Simulation summary

rVV10 predicts that Co3Mn3Pt2 (P4mm) (-1% isotropic strain within the (001) plane) (remark: not the ground state) has a magnetization M of 1.95 μ_B/atom. PET-OMAD-S (machine-learned potential) predicts that Ba2CuO6Tl2 (I4/mmm) (-0.5% uniaxial strain parallel to [001]) has a volume per atom of 15.6 Å^3/atom. In experiments on unstrained Ba2CuO6Tl2 (Cmce), the volume is 15.87 Å³/atom (diffraction). HSE06@PBE gives an isolated sheet of MoSeTe (remark: doubtful) an E_vac − E_VBM of 4.91 eV. r2SCAN+SOC predicts that TiTaC2 (Pmmn) (+2.4% uniaxial strain along [100]) has a density of states N(E) averaged over approximately E_F ± 0.2 eV of 0.286 states/eV per atom, an E_strain of 9.961 meV atom⁻¹ and a σ (uniaxial, tension positive) of 12.13 GPa. DFT-PBE predicts that GeO4Si (C2221) (-1% uniaxial strain parallel to [001]) has a directionally averaged hole effective mass (harmonic mean) of 2.549 m_0. DFT-PBE predicts that BaCaO6Ti2 (P4/mmm) (remark: doubtful) has a directionally averaged hole effective mass (harmonic mean) of 1.194 m_0. DFT-PBE gives nitratine (NNaO3) (R-3c) (-3% biaxial strain in (0001), no Poisson relaxation) a lowest optical-branch frequency at the BZ center (negative for an imaginary mode) of 59.16 cm-1, a mean clamped-ion dielectric constant of 2.268, an isotropically averaged refractive index n(λ → ∞) of 1.506 and a signed birefringence (n_ε − n_ω) of -0.232. Measurements on unstrained NNaO3 (nitratine, R-3c) find a refractive index of 1.5 (at 589 nm, mean refractive index). Measurements on unstrained NNaO3 (nitratite, R-3c) find a size of the birefringence of 0.251 (at 589 nm, uniaxial negative). PBE+D3(BJ) predicts that YBiTe2 (P3m1) (+3.6% shear strain between [1-100] and [0001]) has an E_strain of 2.979 meV atom⁻¹ and a tangential stress of 0.801 GPa. PET-MAD-S 1.6 (machine-learned potential) gives Pb3SeTe4Zn2 (C2/m) a polycrystalline shear modulus in the Voigt-Reuss-Hill approximation of 15.08 GPa, an isotropic Young's modulus in the Voigt–Reuss–Hill (VRH) scheme of 37.78 GPa, a Poisson's ratio (Hill) of 0.253, a polycrystalline longitudinal sound velocity of 2.575 km s⁻¹, an aggregate shear-wave velocity V_S of 1.480 km s⁻¹ and a Θ_D (elastic) of 153.6 K. DFT (LDA) gives Al2LuO6Sc (I-42m) a directionally averaged hole effective mass (harmonic mean) of 1.110 m_0. DFT (r2SCAN) gives LiSi (Fd-3m) a theoretical electronic band gap of 0.00 eV. r2SCAN+D3(BJ) predicts that GaInSeTe (P-3m1) has a formation enthalpy of -0.47 eV/atom.